ordered W0.5Mo0.5Zn6 (R-3m, no. 166) | PBE | net moment 0.02 μB/atom
ordered Ba0.5Sr0.5RuO3 (Imm2, no. 44) | r2SCAN | net moment 0.40 μB/atom
HfVSSe3 (P3m1, no. 156), uniaxial strain ∥ [11-20]: -1% | PBE+D3(BJ) | net moment 0.17 μB/atom
TiFeCl6 (R3) | rVV10 | net moment 0.50 μB/atom
VPF (Cmmm) | r2SCAN+D3(BJ) (remark: not the ground state) | net moment 0.44 μB/atom
FeMo2 (P-3m1), P-3m1 order with 67% unlike pairs | vdW-DF-cx | net moment 0.66 μB/atom
FeCo2 (I4/mmm) | PW91 | net moment 1.91 μB/atom
FeCs2S2 (Ibam, no. 72) | LDA | net moment 0.76 μB/atom
FeHfLaKO6 (F-43m, no. 216) | PBE+U | net moment 0.40 μB/atom
NaCrSe2 (C2/m) | r2SCAN (remark: not the ground state) | net moment 0.00 μB/atom; vs experiment: NaCrSe2 (R-3m): saturation moment per atom 0.75 μB (single crystal, in a saturating field, 2 K, SQUID magnetometry)
Rb2VCS (P-6m2) | r2SCAN | net moment 0.31 μB/atom
Rh4CoAl3 (P3m1) | r2SCAN | net moment 0.12 μB/atom
Ni3Pd (R-3m, no. 166) | PW91 | net moment 0.57 μB/atom; vs experiment: Ni0.75Pd0.25 (alloy, Fm-3m): saturation moment per atom 0.59 μB
Ni2Ir (I4/mcm, no. 140) | r2SCAN | net moment 0.64 μB/atom
FeRuBi2O6 (Pmm2, no. 25) | rev-vdW-DF2 (remark: doubtful) | net moment 0.33 μB/atom
CrWBa2O6 (I4/mmm, no. 139) | PBE+U | net moment 0.00 μB/atom
La2TiFeO6 (P4/mmm) | PBEsol | net moment 0.15 μB/atom
CoPtNi (Imm2) | PBE | net moment 0.97 μB/atom
B2 CdTm | PBEsol | net moment 0.64 μB/atom
NiAgFe6 (P-6m2, no. 187) | vdW-DF-C09 | net moment 1.34 μB/atom
B20 manganese silicide | r2SCAN+rVV10 | net moment 0.97 μB/atom; vs experiment: saturation moment per atom 0.2 μB (B20, spontaneous moment per Mn; helimagnetic in zero field)
MnRuSn4 (I422) | r2SCAN | net moment 0.56 μB/atom
FeTl2F5 (C2/c, no. 15) | PBE+U | net moment 0.00 μB/atom
SrAgNiF6 (P-31c) | r2SCAN | net moment 0.33 μB/atom
Fe2Co3Pt3 (P4mm), on the lattice of Fe2Co3Ni3 | PBE | net moment 1.25 μB/atom
cubic Laves phase Co2Hf, ferromagnetic configuration | PBEsol | net moment 0.43 μB/atom
NbRuSr2O6 (I4/m, no. 87), (001) plane strained biaxially by -0.75% | PBEsol | net moment 0.10 μB/atom
CuRhCo6Ta4 (Cm, no. 8) | vdW-DF | net moment 0.17 μB/atom
Cr3La2Li2O10 (Immm, no. 71) | PBE+U | net moment 0.35 μB/atom
Co3MnLi4O8 (R-3m, no. 166) | r2SCAN | net moment 0.87 μB/atom
CoZnF4 (Cmmm, no. 65) | mBJ | net moment 0.50 μB/atom
hcp nickel (P6_3/mmc, no. 194), (11-20) plane strained biaxially by -1.6% | PBE | net moment 0.63 μB/atom; vs experiment: unstrained Ni (fcc, Fm-3m): saturation moment per atom 0.606 μB (0 K)